## copper germanium sulfide (Cmc21)
HISS results
theoretical band gap: 2.00 eV
experiment: Cu2GeS3 (Cc): band gap = 1.59 eV (exciton photoluminescence)

## beta-strontium cyanamide (R-3m)
r²SCAN results
highest zone-centre vibration of the computed cell: 2071 cm⁻¹

## Sr2LuPO6 (Fm-3m), starting from the R-3 structure
r²SCAN results
lowest optical phonon at the zone centre (negative if imaginary): 81.20 cm⁻¹
mean electronic relative permittivity: 3.817
long-wavelength refractive index (mean over directions): 1.954
birefringence (extraordinary less ordinary index): 0.000

## YFe2Ga2C (P4/mmm), under biaxial strain of +1.5% in the (001) plane
HSE06 results
theoretical band gap: 0.00 eV

## Nb2Cr3Mo (R-3m)
MN15-L results
theoretical band gap: 0.00 eV

## LaCr2Si2C (P4/mmm), +1% strain applied along the [001] axis
SevenNet-0 (machine-learned potential) results
volume: 14.7 Å³ per atom

## Cd2Al2Se5 (P-3m1), fixed Mg2Al2Se5 cell
LDA results
theoretical smallest direct gap: 0.397 eV

## Cu2CdSiSe4 (I-42m)
PET-OMat-S+D3(BJ) (machine-learned potential) results
shear modulus (Hill average): 22.71 GPa
Young's modulus (Hill average): 61.32 GPa
elastic constant C11: 89.47 GPa
elastic constant C12: 63.15 GPa
elastic constant C13: 58.75 GPa
elastic constant C33: 77.97 GPa

## Sr2MnI6 (P-31m)
r2SCAN+rVV10 results
lowest optical phonon at the zone centre (negative if imaginary): 10.59 cm⁻¹

## Zn3PCl3 (Pm)
WC results
mean electron mass: 0.28 electron masses

## Ag2CoSn (P63/mmc)
PBEsol results
volume: 16.8 Å³ per atom

## CoPt3O6 (Cmmm), at 2 GPa
HSE06 results
remark: not the ground state
lowest optical phonon at the zone centre (negative if imaginary): 107.9 cm⁻¹

## Zr6Al2P (P-62m)
PBEsol results
energy of formation: -0.64 eV per atom

## Mg2Si2PSbAs2 (C2)
DD-RSH-CAM results
theoretical band gap: 1.61 eV

## GaBNAs (P-6m2)
PET-OMAD-S+D3(BJ) (machine-learned potential) results
remark: doubtful: it relaxed to a cell whose proportions differ from the given one's by over 8%; without LO-TO splitting
top optical phonon: 916 cm⁻¹

## Ga2Al5As5Sb2 (R3m)
PBEsol results
energy of formation: -0.32 eV per atom

## CaMo2O5 (P21/m), under biaxial strain of +3% in the (100) plane
HSE06 results
remark: doubtful: the cell isn't fully relaxed
volume: 13.3 Å³ per atom

## Rh10NiPt (I4/mmm)
PBEsol results
volume: 13.4 Å³ per atom

## Sc2AlP (Cmcm)
PET-OMat-S (machine-learned potential) results
bulk modulus: 80 GPa

## MgCdSc8Zr2 (I4/mmm), (110)-plane biaxial strain: +1.6%, cell clamped out of plane
PET-OMat-S (machine-learned potential) results
remark: without LO-TO splitting
top optical phonon: 229 cm⁻¹

## In2Ga2N3Sb (R3m), at 16 GPa
r²SCAN results
remark: doubtful: the cell may not be fully relaxed
density of states within about 0.2 eV of the Fermi level: 0.250 states/eV per atom

## PbS2 (I4/mcm), +3.6% uniaxial strain along [100]
HSE06 results
lattice constant c: 7.547 Å
density: 6.272 g/cm³
mean distance to the nearest neighbour: 2.399 Å
shortest distance from S to its first shell of neighbours: 2.074 Å
longest distance from S to its first shell of neighbours: 2.074 Å
mean transverse strain: -1.283 %

## Ti3Zn2Si (P4/mmm), fixed Ti3Zn2Ga cell
r²SCAN results
resistivity at 300 K: 38.7 μΩ cm

## Tl3RbS2 (P-4m2), at 0.5 GPa
r²SCAN results
volume: 33.6 Å³ per atom